Computed values

Compound  Space group  System  Method  Remark  Cell volume per atom [Å³/atom]  observed
CsPbCl₂Br  P4/mmm  -2% [100] uniaxial strain  SevenNet-l3i5 (machine-learned potential)  -  39.0  -
VS₂  P3̄m1  -  PBE+D3(BJ)  -  16.0  -
Zn₂SnSiO₆  R3  -  rigid-ion Morse (force field)  -  10.1  -
ScPb₂NbO₆  Amm2  -1.5% (001) biaxial strain  PET-OMAD-S (machine-learned potential)  -  13.5  -
Ta3Nb2VN6  P3  +1.2% biaxial strain in the (0001) plane  MACE-MPA-0 (machine-learned potential)  -  11.2  -
Gd₂Re₃Al₂B₄  C2/c  -  PBE+U  -  14.3  -
ZrSi₅C₆  P3m1  -  WC  -  11.4  -
VMoS₂Te₂  P6̄m2  -  LDA  -  19.3  -
SrMn₂P₂  P3̄m1  -  PBEsol  -  17.5  -
fluorite-type LuH₂  -  -  vdW-DF-cx  -  10.2  volume 10.62 Å³/atom (diffraction)
Ba₂TiSnO₆  P4/mmm  +2.4% [001] uniaxial strain  LDA+U  -  13.1  -
Ti4C3N  R-3m  -2.25% biaxial strain in the (0001) plane  MACE-MPA-0 (machine-learned potential)  -  9.7  -
PbBi₆Te₁₀  R3̄m  -  PET-OMat-S+D3(BJ) (machine-learned potential)  -  33.7  volume 33.75 Å³/atom (diffraction)
MgGeN2  P3m1  +1.6% uniaxial strain along [0001]  PBE+D3  -  12.2  -
TlCl  Pm3̄m  -  r2SCAN  -  28.1  volume 29.68 Å³/atom (diffraction)
Mg₂ZnO₃  P3̄m1  +1% (0001) biaxial strain  PET-OMat-S (machine-learned potential)  -  10.0  -
Pb₂ZrNbO₆  P4/mmm  -2.4% [100] uniaxial strain  PET-OMAD-S (machine-learned potential)  -  13.6  -
Zr₂HfO₆  P3̄m1  -  PBE  -  11.1  -
Al₂In₂BiAs₂Sb  Pmm2  -2% [010] uniaxial strain  PBE+D3  -  29.3  -
TlCrS₂  R3̄m  -  PBEsol  not the ground state  21.0  TlCrS2 (R3m): volume 19.80 Å³/atom (diffraction)
cubic TaC  -  -  MS2  -  11.0  volume 11.04 Å³/atom (diffraction)
Hf₂Zr₃CN₄  I4mm  +1% [110] uniaxial strain  PET-OMat-S (machine-learned potential)  -  12.2  -
In₃PAs₂  I4̄m2  -1.5% (001) biaxial strain  GFN1-xTB (tight binding)  -  27.2  -
CdZn5Sb4  P-42m  -  LDA  -  24.7  -
In₂Y₃Al₃N₈  Pm  -  PBE  -  14.4  -
alpha-Ta₂C  -  -1.2% (0001) biaxial strain  PBEsol  -  13.4  unstrained Ta2C (P-3m1): volume 13.77 Å³/atom (293 K, diffraction)
GeSi3C4  R3m  at 10 GPa  PBEsol  -  10.3  -
MnP-type PdSi  -  -  PET-OMat-S (machine-learned potential)  -  15.1  volume 14.65 Å³/atom (diffraction)
rock-salt LaTe  Fm-3m  -  PET-OMAD-S (machine-learned potential)  -  32.6  volume 33.22 Å³/atom (diffraction)
PbZnTe₂  R3̄m  under 4 GPa  r2SCAN  -  26.9  -
Pb3HgMgTe5  R3m  -  PBE  -  32.4  -
Na₂MnCl₄  Pbam  +1.5% [001] uniaxial strain  SevenNet-l3i5 (machine-learned potential)  -  23.3  unstrained Na2MnCl4 (Pbam): volume 22.66 Å³/atom (diffraction)